First-principles data

[rigid-ion Morse (force field)] cubic barium metastannate, [001] axis strained uniaxially by +0.5%: volume = 14.1 Å³ per atom; vs experiment: unstrained BaSnO3 (Pm-3m): volume 13.87 Å³/atom (diffraction)
[DFT-PBEsol] SrLa2P2Cl2 [Cc, monoclinic], +0.5% biaxial strain parallel to (001): longest distance from Cl to its first shell of neighbours = 3.778 Å, strain normal to the (001) plane = -0.390 %
[PET-MAD-S 1.6 (machine-learned potential)] Sn2Ge3SiN8 [Pm, monoclinic], +2% biaxial strain parallel to (001): energy relative to the unstrained cell = 8.938 meV/atom, mean in-plane stress, positive in tension = 5.311 GPa
[revPBE+D3(BJ)] InGaAsSb [Pm, monoclinic]: computed band gap = 0.00 eV
[AM05] NbZrTi2O8 [I-4m2] (remark: doubtful: it includes the strain energy of another functional's geometry): formation energy = -2.84 eV per atom
[DFT-PBEsol] Fe5Mn [P-3m1] (remark: doubtful): magnetic moment = 0.86 μB per atom
[DFT-PBE] Ge2C3 [R-3m, rhombohedral] (remark: doubtful: the gap is so narrow that the bands may be inverted): hole mass (harmonic mean over directions) = 0.259 m_e
[DFT-PBE] PdNiGeSi [Pmn21]: volume = 14.5 Å³ per atom
[revPBE] Ir2ZnB2 [I4/mmm, tetragonal] (remark: without LO-TO splitting): highest zone-center phonon = 700 cm⁻¹
[PET-OMAD-S (machine-learned potential)] Ca2ZnH6 [I4/mmm, tetragonal]: elastic constant C44 = 38.38 GPa, Poisson's ratio (Hill average) = 0.221, longitudinal speed of sound in a polycrystal = 5.812 km/s, transverse speed of sound in a polycrystal = 3.477 km/s, elastic Debye temperature = 538.6 K
[DFT-PBEsol] cubic perovskite potassium trifluoromagnesate: density = 3.160 g/cm³, mean distance to the nearest neighbour = 2.157 Å, lattice constant a = 3.985 Å, mean distance from the K site to its 12 nearest neighbours = 2.818 Å; vs experiment: density 3.151 g/cm³ (perovskite, single crystal, 298 K, bulk density), a = 4.008 Å (cubic perovskite)
[PBE+D3] In2AlSb2As [P3m1, trigonal]: volume = 31.6 Å³ per atom
[DFT-PBE] CaCuF4 [I4/mcm, tetragonal]: largest spin moment on one atom = 0.788 μB
[r2SCAN+D3(BJ)] ordered MoS0.5Se1.5 [Pmn2_1, orthorhombic], -1.6% biaxial strain parallel to (001): computed smallest direct gap = 1.296 eV
[rigid-ion Morse (force field)] ZrGeO4 [Cmmm]: bulk modulus = 275 GPa; vs experiment: ZrGeO4 (I41/a): bulk modulus 238 GPa (high-pressure angle-dispersive powder X-ray diffraction)
[DFT (LDA)] Ni3Bi4 [C2/m], +2% biaxial strain in the (001) plane: density of states within about 0.2 eV of the Fermi level = 0.540 states/eV per atom
[AM05] matlockite (PbFCl) [P4/nmm, tetragonal]: electron effective mass = 0.42 electron masses
[DFT (r2SCAN)] LaAuSn [P6_3mc, hexagonal]: formation energy = -0.97 eV per atom
[PET-OMAD-S (machine-learned potential)] Ti3WSi8 [Amm2], +2% uniaxial strain along [100], other dimensions held: energy relative to the unstrained cell = 4.331 meV/atom, uniaxial stress, positive in tension = 4.886 GPa
[PBE+U] NaMnVO5 [Pmn2_1, orthorhombic]: largest spin moment on one atom = 2.910 μB
[DFT (r2SCAN)] β-GaAlO3 [C2/m]: computed band gap = 3.63 eV; vs experiment: GaAlO3 (alloy, R-3c): band gap 6.45 eV (film, XPS energy-loss onset)
[DFT-PBEsol] V4CN3 [Cmmm, orthorhombic], cell parameters taken from Nb4CN3: mean distance to the nearest neighbour = 2.135 Å, mean distance from the V site to its 6 nearest neighbours = 2.203 Å
[DFT-PBE] CoZnAsBr [R3m, rhombohedral], +2.4% biaxial strain parallel to (0001): density of states within about 0.2 eV of the Fermi level = 0.420 states/eV per atom, mean Fermi velocity = 3.780 10⁵ m/s
[DFT-PBEsol] SnPtSe4 [P3m1, trigonal] (remark: doubtful: the gap is so narrow that the bands may be crossed or inverted): computed smallest direct gap = 1.046 eV